DFT results

Ti2S3 (R-3) (+3% uniaxial strain along [11-20]) was studied in PET-OMAD-S (machine-learned potential), where its volume equals 17.2 Å³ per atom.

Within SevenNet-0 (machine-learned potential), BaMnSb (No. 129) (remark: not the ground state) is found to have an enthalpy of formation of -0.44 eV/atom.

Within HISS, Ca2NiAu3Ga4 (P-4m2) (+3.6% biaxial strain in the (100) plane) is found to have a volume of 19.8 Å³ per atom.

Within PBEsol, LaIrGaSi (No. 63) is found to have a lowest ω_opt(Γ) (< 0 if imaginary) of 63.36 cm^-1.

Ba2BiTaO6 (No. 25) (-3% strain along [010], no Poisson relaxation) was studied in rSCAN (remark: doubtful), where its hole eff. mass (directional harmonic avg.) equals 1.089 m₀.

Within HSE06+D3, C16H10HgN4S4 (C2) (-2.4% biaxial strain in the (001) plane, other dimensions held) is found to have a calculated VBM–CBM gap of 3.50 eV.

Mn3FeAl4 (P4/mmm) (-1.5% uniaxial strain along [001]) was studied in r²SCAN, where its magnetic moment per atom equals 0.96 μ_B/atom.

Sn2GeTe6 (No. 164) was studied in vdW-DF3-opt1, where its volume equals 29.7 Å³ per atom.

AlW7 (No. 123) was studied in LDA, where its volume equals 15.3 Å³ per atom.

Within HSE06, CsTl2NbSe4 (No. 121) is found to have a calculated smallest direct gap of 3.012 eV.

Within r²SCAN, V4Mn5 (No. 139) (+1.5% [001]/[100] shear strain) is found to have an electronic DOS in a window of about ±0.2 eV centered on the Fermi energy of 0.853 states/eV per atom, a strain-induced change in total energy of 0.855 meV atom⁻¹ and a τ_shear of 1.496 GPa.

Within PBEsol+SOC, FeCo2Sn (No. 123) is found to have a magnetic moment per atom of 1.30 μ_B/atom. When FeCo2Sn (Fm-3m) is measured, the saturation moment per atom is 1.295 μB (film, 5 K, magnetometry).